Simulation summary

ordered Ge0.25Si0.75 (space group P3m1), -3% biaxial strain in the (0001) plane
functional: HSE06@PBE
calculated energy band gap: 0.78 eV

cesium potassium lanthanum sulfide (Cs2KLa3S6) (space group C2/m)
functional: B3LYP
calculated energy band gap: 3.90 eV

ordered Cd0.5Hg0.5Se (space group R3m)
functional: PBEsol+D3
calculated energy band gap: 0.00 eV

NiOs3Al4 (space group Im-3m)
functional: vdW-DF-C09
calculated energy band gap: 0.00 eV

intermetallic AuAg (space group P4/mmm)
functional: SCAN
calculated energy band gap: 0.00 eV

aluminum antimonide (space group F-43m), +4.5% biaxial strain in the (001) plane, other dimensions held
functional: GW (G₀W₀@LDA)
calculated energy band gap: 1.14 eV
measured: unstrained AlSb (zincblende, F-43m): band gap = 1.58 eV (300 K)

NaCl-type potassium iodide, at 4 GPa
functional: GW (G₀W₀@PBE)
remark: doubtful: the k-points may have missed a band edge, or a crossing of bands
calculated energy band gap: 6.48 eV
measured: KI (rocksalt, Fm-3m) at ambient pressure: band gap = 6.2 eV

ordered W0.5Mo0.5Si2 (space group P4/mmm)
functional: DFT (PBEsol)
calculated energy band gap: 0.00 eV

ordered Sc0.5In0.5N (space group P-4m2)
functional: DFT (PBEsol)
calculated energy band gap: 1.24 eV

antifluorite magnesium germanide (space group Fm-3m)
functional: GW (G₀W₀@PBE)
calculated energy band gap: 0.51 eV
measured: band gap = 0.57 eV

yttrium nickel borocarbide (space group I4/mmm)
functional: r2SCAN meta-GGA
calculated energy band gap: 0.00 eV
measured: band gap = 0 eV (a metal, no gap)

wurtzite BeO (space group P63mc)
functional: HSE06 hybrid DFT
calculated energy band gap: 9.52 eV
measured: band gap = 10.6 eV

zinc-blende AlP (space group F-43m), +2% uniaxial strain along [111], other dimensions held
functional: GW (G₀W₀@PBE)
calculated energy band gap: 2.30 eV
measured: unstrained AlP (zincblende, F-43m): band gap = 2.45 eV (298 K, indirect)

Ti2Ag (space group I4/mmm), -1.5% biaxial strain in the (001) plane
functional: r2SCAN meta-GGA
calculated energy band gap: 0.00 eV

magnesium oxide (space group Fm-3m)
functional: GW (G₀W₀@PBE)
calculated energy band gap: 7.16 eV
measured: band gap = 7.8 eV (magnesia)

C15 V2Ta, +2% biaxial strain in the (001) plane
functional: DFT-LDA
calculated energy band gap: 0.00 eV
measured: unstrained V2Ta (C-15, Fd-3m): band gap = 0 eV (a metal, no gap)

rocksalt strontium selenide (space group Fm-3m)
functional: DFT-LDA
calculated energy band gap: 1.88 eV
measured: band gap = 3.81 eV (single crystal, optical spectra)

rocksalt strontium sulfide, +4.5% biaxial strain in the (111) plane
functional: GW (G₀W₀@PBE)
calculated energy band gap: 3.86 eV
measured: unstrained SrS (Fm-3m): band gap = 4.1 eV

rocksalt scandium monosulfide, +2.4% uniaxial strain along [001]
functional: DFT-LDA
calculated energy band gap: 0.00 eV
measured: unstrained ScS (Fm-3m): band gap = 0 eV (a metal, no gap)

wurtzite InN (space group P63mc)
functional: HSE06+D3(BJ)
calculated energy band gap: 0.76 eV
measured: band gap = 0.7 eV (wurtzite, 298 K, approximate)

Na4I3F (space group Pm-3m)
functional: HSE06@PBE
calculated energy band gap: 4.98 eV

CaAlSiH (space group P3m1)
functional: r2SCAN meta-GGA
calculated energy band gap: 0.67 eV

intermetallic CsBi2 (space group Fd-3m)
functional: SCAN
calculated energy band gap: 0.00 eV
measured: band gap = 0 eV (a metal, no gap)

intermetallic Li2CuSn (space group F-43m)
functional: DFT-LDA
calculated energy band gap: 0.00 eV

fluorite-type strontium chloride (space group Fm-3m)
functional: HSE06@PBE
calculated energy band gap: 6.70 eV
measured: band gap = 7.5 eV

AlBNAs (space group R3m), -2% biaxial strain in the (0001) plane
functional: DFT-LDA
calculated energy band gap: 0.00 eV

indium aluminum phosphide (InAl2P3) (space group I-4m2)
functional: HSE06@PBE
calculated energy band gap: 2.25 eV

intermetallic TaCoNiAl (space group P4mm), on the lattice of TaRuNiAl
functional: r2SCAN meta-GGA
calculated energy band gap: 0.00 eV

barium cadmium fluoride (BaCd3F8) (space group Pm-3m)
functional: HSE06@PBE
calculated energy band gap: 5.44 eV

sphalerite zinc selenide
functional: PBEsol+D3(BJ)
calculated energy band gap: 1.29 eV
measured: band gap = 2.58 eV (298 K, direct)

tantalum tungsten carbide (TaWC2) (space group P-6m2)
functional: WC
calculated energy band gap: 0.00 eV

B1 rubidium iodide
functional: GW (G₀W₀@PBE)
calculated energy band gap: 6.15 eV
measured: band gap = 6.1 eV (rocksalt)